Calculated properties

tetragonal NiOs2Ir2 (space group I4/mmm), compare: elements
functional: LDA
V_LDA: 13.09 Å³ per atom
E_form calculated within the LDA: 0.047 eV per atom
maximum local magnetic moment (LDA): 0.00 μB

tetragonal HoNiSb2 (space group P4/nmm), compare: mixture
functional: LDA
remark: 4f levels left out
V_LDA: 20.51 Å³ per atom
E_form calculated within the LDA: -0.742 eV per atom

monoclinic (S4)(PF6)2 (space group C2/m), compare: mixture
functional: LDA
V_LDA: 13.94 Å³ per atom
E_form calculated within the LDA: -2.185 eV per atom

dehydroxylated pyrophyllite (Al2Si4O11), compare: mixture
functional: LDA
V_LDA: 12.63 Å³ per atom
E_form calculated within the LDA: -3.164 eV per atom
lab value: volume 13.06 Å³/atom (diffraction)

cubic NiAl (space group P213), compare: structure
functional: LDA
V_LDA: 11.61 Å³ per atom
E_form calculated within the LDA: -0.676 eV per atom
lab value: NiAl (Pm-3m): volume 11.96 Å³/atom (diffraction); NiAl (Pm-3m): formation enthalpy -117.6 kJ/mol (298 K)

K2NaIF2 (space group P4/mmm), compare: mixture
functional: LDA
V_LDA: 21.02 Å³ per atom
E_form calculated within the LDA: -2.418 eV per atom

cotunnite HfO2 (space group Pnma), compare: structure
functional: LDA
V_LDA: 9.52 Å³ per atom
E_form calculated within the LDA: -3.801 eV per atom
lab value: HfO2 (P21/c): volume 11.53 Å³/atom (diffraction); HfO2 (phase not stated): formation enthalpy -271.1 kcal/mol, or -3.919 eV/atom (298 K)

antifluorite Li2O, compare: elements
functional: LDA
V_LDA: 7.56 Å³ per atom
E_form calculated within the LDA: -2.096 eV per atom
lab value: volume 8.26 Å³/atom (diffraction), formation enthalpy -142.4 kcal/mol (fluorite type, 298 K)

YCo2Si2 (space group I4/mmm), compare: elements
functional: LDA
V_LDA: 13.86 Å³ per atom
E_form calculated within the LDA: -0.944 eV per atom

cubic Li2AgBi (space group F-43m), compare: mixture
functional: LDA
V_LDA: 18.20 Å³ per atom
E_form calculated within the LDA: -0.404 eV per atom
lab value: volume 19.10 Å³/atom (diffraction)

triclinic Hf7O8N4 (space group P1), compare: mixture
functional: LDA
V_LDA: 11.50 Å³ per atom
E_form calculated within the LDA: -3.132 eV per atom

La2MgSb4 (space group P-4m2), compare: elements
functional: LDA
V_LDA: 28.87 Å³ per atom
E_form calculated within the LDA: -0.849 eV per atom